First-principles data

Compound & Symmetry & Case & Theory & Remark & Result & lab value \\
\hline
Hf$_2$O$_{15}$Pb$_5$Zr$_3$ & #160 & - & PBE & - & electron effective mass 0.37 m_e & - \\
ordered Hf$_{0.25}$Ti$_{0.75}$ & #187 & lattice fixed to that of HfZr$_3$ & r2SCAN & - & density of states within about 0.2 eV of the Fermi level 1.145 states/eV per atom; mean Fermi velocity 2.629 10⁵ m/s & - \\
ordered Zr$_{0.5}$Ti$_{0.5}$O$_2$ & #13 & - & PBE & - & volume 13.2 Å³/atom & - \\
scandium orthotantalate & #115 & under 9 GPa & HSEsol & - & computed smallest direct gap 4.441 eV & - \\
Cu & Fm-3m & - & GFN1-xTB (tight binding) & - & bulk modulus 72 GPa & bulk modulus = 140 GPa (293 K, soft) \\
CsCl-type HgLi & #221 & - & PBEsol & doubtful & mean distance to the nearest neighbour 2.840 Å; mean distance from the Hg site to its 8 nearest neighbours 2.840 Å & - \\
Mg2AsBr & R3m & at 6 GPa & HSE06@PBE & - & computed smallest direct gap 1.040 eV & - \\
NbSi & #65 & - & revPBE & - & density of states within about 0.2 eV of the Fermi level 0.523 states/eV per atom; mean Fermi velocity 7.162 10⁵ m/s & - \\
Si2N2O & Cmc21 & - & r2SCAN & - & volume 11.9 Å³/atom & volume = 11.81 Å³/atom (diffraction) \\
Ag$_3$Ni$_3$Sn$_2$ & #38 & - & PBEsol & - & volume 15.3 Å³/atom & - \\
InRbS$_2$ & #140 & - & PBEsol & - & elastic Debye temperature 206.3 K & - \\
GaInS$_3$ & #8 & +1.5% (010) biaxial strain & LDA & - & volume 20.8 Å³/atom & - \\